First-principles data

Task: estimate the PBE+D3(BJ) result for AsIn2N (No. 31) (remark: doubtful: it includes the strain energy of another functional's geometry).
Answer: formation energy 0.1 eV/atom

Task: estimate the PBEsol result for manganese substituting for ruthenium (Mn_Ru) in L21 AlRu2Ti (1 out of 16).
Answer: total spin magnetic moment of the cell 3.301 μB and highest spin magnetic moment among all atomic sites 2.744 μB

Q: What does r2SCAN give for the neutral indium vacancy (V_In) (next to 4 P) in Al2In3P4Sb (No. 1) (periodic cell with 30 atoms) (remark: doubtful)?
A: The total spin magnetic moment of the cell is 0.497 μB and the highest spin magnetic moment among all atomic sites is 0.144 μB.

Experimentally, CuSe (klockmannite, P63/mmc) has a density of 6.122 g/cm³ (298 K, X-ray density).
Q: What does PBE+D3(BJ) give for copper selenide (CuSe) (No. 129)?
A: The a is 3.709 Å, the c-axis lattice parameter is 5.237 Å, the volumetric mass density is 6.570 g cm⁻³, the mean NN distance is 2.425 Å and the mean layer spacing is 5.237 Å.

Task: estimate the HSE06@PBE result for a (101)-oriented surface of Bi2O2Se (No. 139) (11.1 Å thin film).
Answer: calculated bandgap 2.1 eV

Task: estimate the PBEsol result for N substituting for O (5-fold site) in YBaCuFeO5 (P4mm) (10% N).
Answer: a 3.862 Å, c-axis lattice parameter 7.397 Å, avg. dopant–NN distance 1.717 Å and volume change per atom -1.359 %

Task: estimate the PBE result for potassium tantalum niobium oxide (K3TaNb2O9) (No. 38).
Answer: cell volume per atom 13 Å^3/atom

Q: What does PBEsol give for Ta4SeS (P4mm)?
A: The formation energy is -0.6 eV/atom.

Task: estimate the PBEsol result for a neutral silicon-on-germanium antisite (Si_Ge) (next to 2 Si, 5 Ti and 2 Zr) in GeSiTiZr (No. 6) (periodic cell with 32 atoms).
Answer: mean outward NN displacement Δr around the defect -0.028 Å and largest atomic shift in the host crystal 0.050 Å

Task: estimate the PBE result for Pb substituting for Sn in MgCu4Sn (F-43m) (1 in 4).
Answer: substitution energy E_sub 0.6 eV

Task: estimate the r2SCAN result for a (100)-oriented surface of MnO3Se (No. 62) (12.0 Å thin film) (remark: not the ground state).
Answer: IP 5.8 eV

As measured, Ga0.75Al0.25N (alloy, P63mc) has a band gap of 3.95 eV (film, 106 nm, 300 K, spectroscopic ellipsometry).
Q: What does HSE06@PBE give for a (010)-oriented surface of ordered Ga0.75Al0.25N (No. 8) (7.9 Å thin film)?
A: The calculated minimum vertical band gap is 3.222 eV.

Task: estimate the PBEsol result for a (110)-oriented surface of ordered PbS0.5Se0.5 (No. 123) (6.0 Å thin film).
Answer: mean NN distance 2.741 Å, film thickness (nucleus to nucleus) 2.879 Å and minimum interatomic distance 2.670 Å

Q: What does PBE give for lead substituting for titanium (Pb_Ti) in titanium sulfide (TiS) (No. 187) (1 out of 18)?
A: The a is 3.303 Å, the c-axis lattice parameter is 3.273 Å, the ⟨d⟩ from the doped site to its 6 NNs is 2.713 Å and the volume change per atom is 3.938 %.

Task: estimate the PBEsol+D3(BJ) result for the neutral gallium vacancy (V_Ga) in ordered In0.75Ga0.25N (No. 6) (32 atoms per supercell, pure elements as reference) (remark: doubtful: it includes the strain energy of another functional's geometry).
Answer: E_form 7.3 eV

Q: What does PET-OMat-S (machine-learned potential) give for ZnSiSb2 (R3m)?
A: The formation energy is 0.1 eV/atom.

Q: What does PBE+D3(BJ) give for STaTe (No. 160)?
A: The formation energy is -0.7 eV/atom.

Q: What does PBEsol give for CoCu intermetallic (No. 187)?
A: The compression modulus is 205 GPa.

Task: estimate the MACE-MPA-0 (machine-learned potential) result for CGeSi5Sn (No. 8) (remark: doubtful: it relaxed to a cell whose proportions differ from the given one's by over 8%).
Answer: polycrystalline transverse sound velocity 2.693 km/s and elastic-constant Debye temperature TD 334.8 K

Q: What does r2SCAN+rVV10 give for a two-dimensional crystal of 1T-HfS2 (2L)?
A: The cleavage energy Ecl is 0.3 J m-2.

Task: estimate the PBEsol result for a neutral Sr vacancy in Sr2HfTiO6 (I4/m) (40-atom cell) (remark: doubtful).
Answer: total spin magnetic moment of the cell 0.431 μB and highest spin magnetic moment among all atomic sites 0.030 μB

Q: What does PBE give for the (100) surface of ZrGa3 (I4/mmm) (7.8 Å film)?
A: The mean NN distance is 2.771 Å, the film thickness (nucleus to nucleus) is 6.176 Å and the minimum interatomic distance is 2.749 Å.

Task: estimate the PBE result for a (001)-oriented surface of lithium aluminum oxide (LiAlO2) (No. 92) (4.7 Å thin film).
Answer: electron affinity 2.6 eV

In the lab, Sb2S1.5Se1.5 (alloy, Pnma) shows a band gap of 1.33 eV (nanostructure, optical absorption).
Q: What does LDA give for a two-dimensional crystal of ordered Sb2S1.5Se1.5 (No. 10) (3L)?
A: The calculated bandgap is 0.2 eV.

Task: estimate the LDA result for a two-dimensional crystal of BrIPb (No. 156) (thickness 1 layer) (remark: doubtful).
Answer: IP 6.8 eV

Q: What does PBE give for rock-salt HfN (Fm-3m)?
A: The electronic density of states near the Fermi level (within about 0.2 eV) is 0.304 states/eV per atom and the average Fermi velocity is 10.85 10⁵ m/s.

Q: What does r2SCAN+D3(BJ)-ATM give for bromine substituting for sulfur (Br_S) in Ga4SSe2Te (No. 156) (1 out of 4) (remark: doubtful: the moment doesn't fit the electron count, so bands are partly filled on this k-mesh)?
A: The total spin magnetic moment of the cell is 0.556 μB and the highest spin magnetic moment among all atomic sites is 0.035 μB.

Task: estimate the LDA result for a (001)-oriented surface of CoAl intermetallic (No. 12) (15.5 Å thin film).
Answer: electronic density of states near the Fermi level (within about 0.2 eV) 0.918 states/eV per atom, near-EF spin polarization -15.80 % and highest spin magnetic moment among all atomic sites 0.304 μB

Q: What does PBEsol give for lutetium tantalum niobium oxide (Lu2TaNbO8) (No. 3)?
A: The avg. distance from Lu to its 8 NNs is 2.317 Å.

Task: estimate the PBE result for a (11-20)-oriented surface of Li3InGa intermetallic (No. 160) (9.2 Å thin film).
Answer: calculated bandgap 0.0 eV

Experiment gives MnSb (P63/mmc) a saturation moment per atom of 1.75 μB (0 K).
Task: estimate the PBEsol result for manganese antimonide (MnSb) (No. 194).
Answer: magnetic moment 1.4 μB/atom

Task: estimate the PBEsol result for bcc Mo.
Answer: electronic density of states near the Fermi level (within about 0.4 eV) 0.638 states/eV per atom